Simulation summary

| compound | symmetry | system | functional | remark | volume per atom [Å³/atom] | expt. |
|---|---|---|---|---|---|---|
| MoNiCuAl | Pmmm | - | PBE | - | 13.3 | - |
| L10 CuNi | P4/mmm | SL with (m, n) = (1, 1) | LDA | - | 10.4 | - |
| Ba2AgAuBi2 | P-6m2 | 1 + 1 superlattice | PBE | - | 34.1 | - |
| Ba2ZrTiO6 | P4/mmm | 2 + 2 superlattice | PBEsol | - | 13.6 | - |
| MnFe2Co | P-6m2 | - | RPBE | doubtful | 11.1 | - |
| NaLiNb$_{2}$O$_{6}$ | R3 | SL with (m, n) = (2, 2) | PBE | - | 11.7 | - |
| HfTiSi$_{2}$C$_{4}$ | P3m1 | SL with (m, n) = (1, 1) | PBEsol | - | 12.3 | - |
| ordered Ga$_{0.5}$Al$_{0.5}$As | Cm | - | PBEsol | - | 22.8 | - |
| Pb2Sn2TeSSe2 | P4/mmm | 2 + 2 superlattice | rev-vdW-DF2 | - | 30.2 | - |
| TiMoSSe2Te | Pm | 1 + 1 superlattice | LDA | - | 20.7 | - |
| Sc$_{2}$InN$_{3}$ | Immm | - | PET-OMAD-S (machine-learned potential) | - | 11.6 | - |
| InGaO3 | R3c | - | PBE | - | 11.5 | InGaO3 (P63/mmc): volume = 11.42 Å³/atom (diffraction) |